Computed values

We ran r²SCAN on tetragonal In2Al3P5 in I-4m2 (at a pressure of 3 GPa) and found that its calculated lowest direct band-gap energy E_dir is 1.695 eV.

We ran GW (G0W0 from HSE06) on orthorhombic B3N2P in Imm2 ((100) in-plane biaxial strain of +2.4%) and found that its calculated lowest direct band-gap energy E_dir is 1.706 eV.

When triclinic SrCu2SiS3Se in P1 is calculated with r²SCAN, the calculated lowest direct band-gap energy E_dir is 1.756 eV.

We ran HSE on monoclinic Cs2Rb3H5 in C2/m and found that its calculated lowest direct band-gap energy E_dir is 3.665 eV.

We ran LDA on orthorhombic In3P2As in Imm2 and found that its calculated lowest direct band-gap energy E_dir is 0.248 eV.

We ran AM05 on cubic ZrO2 and found that its calculated lowest direct band-gap energy E_dir is 3.745 eV. In the lab, ZrO2 (monoclinic, P21/c) shows a smallest direct gap of 5.3 eV (electron energy loss spectroscopy).

When tetragonal Bi2O2Se in I4/mmm (+1.2% shear, axes [100] and [001]) is calculated with WC, the calculated lowest direct band-gap energy E_dir is 1.329 eV.

We ran HISS+SOC on tetragonal MgZn2O3 in P-4m2 and found that its calculated lowest direct band-gap energy E_dir is 3.869 eV. Experiment gives MgZn2O3 (alloy, P63mc) a band gap of 3.99 eV (film, optical transmission).

When orthorhombic Sn3Si2Ge in Imm2 ((001) in-plane biaxial strain of -1%) is calculated with PBE0-1/3, the calculated lowest direct band-gap energy E_dir is 2.197 eV, the strain energy is 2.066 meV/atom and the average in-plane stress (σ_xx + σ_yy)/2 (tensile > 0) is -1.230 GPa.

When monoclinic RaS2 in C2/c (+1.6% biaxial strain parallel to (001), zero out-of-plane strain) is calculated with r2SCAN+rVV10, the calculated lowest direct band-gap energy E_dir is 2.118 eV.

We ran DD-r2SCANH on tetragonal Ag3CuCl4 in I-42m and found that its calculated lowest direct band-gap energy E_dir is 3.123 eV.

When chalcopyrite AgAlS2 is calculated with TPSSh, the calculated lowest direct band-gap energy E_dir is 2.885 eV. Experimentally, AgAlS2 (I-42d) has a band gap of 3.13 eV (single crystal, room-temperature gap).

When RbCdBiI6 in P312 (at 6 GPa) is calculated with DD-PBE0, the calculated lowest direct band-gap energy E_dir is 3.649 eV.

When AgHg2InSe4 in I-42m (-1% biaxial strain in the (001) plane) is calculated with HSE, the calculated lowest direct band-gap energy E_dir is 0.429 eV, the strain energy is 0.859 meV/atom and the average in-plane stress (σ_xx + σ_yy)/2 (tensile > 0) is -0.508 GPa.

When trigonal FeGa2S4 is calculated with HSE, the calculated lowest direct band-gap energy E_dir is 2.643 eV.

We ran MS2 on trigonal Li3YAs2 in P-3m1 (constrained to the Li3YP2 lattice) (remark: doubtful: the gap is so narrow that the bands may be crossed or inverted) and found that its calculated lowest direct band-gap energy E_dir is 1.215 eV.

When rhombohedral Bi2S3 in R-3c (ε_[0001] = +0.8%, uniaxial) is calculated with HSE, the calculated lowest direct band-gap energy E_dir is 1.959 eV, the strain energy is 0.157 meV/atom and the σ (uniaxial, tension positive) is 0.226 GPa. Experimentally, Bi2S3 (Pnma) has a smallest direct gap of 1.7 eV (electrodeposited film).

When orthorhombic Ta2O5 in Pmmn is calculated with HSE, the calculated lowest direct band-gap energy E_dir is 4.462 eV. Experiment gives Ta2O5 (Amm2) a band gap of 4.0 eV (powder, diffuse reflectance).

When LiGaS2 in I-42d (on the lattice of LiAlS2) is calculated with TASK, the calculated lowest direct band-gap energy E_dir is 4.752 eV. As measured, LiGaS2 (Pna21) has an optical gap of 4.02 eV (at 80 K, from a Tauc plot of absorption, on a single crystal).

We ran GW (G0W0 from PBEsol) on trigonal SnGeTiO6 in P312 and found that its calculated lowest direct band-gap energy E_dir is 4.099 eV.

We ran HSEsol on tetragonal Ca4P2O in I4/mmm and found that its calculated lowest direct band-gap energy E_dir is 2.267 eV.

We ran r²SCAN on BeCdSi2As4 in I-4 and found that its calculated lowest direct band-gap energy E_dir is 1.540 eV.

When SrHN in I4mm is calculated with HSE, the calculated lowest direct band-gap energy E_dir is 3.051 eV.

When rhombohedral CdZn4S4Te in R3m is calculated with GGA-PBEsol (remark: doubtful: the gap is so narrow that the bands may be crossed or inverted), the calculated lowest direct band-gap energy E_dir is 0.109 eV.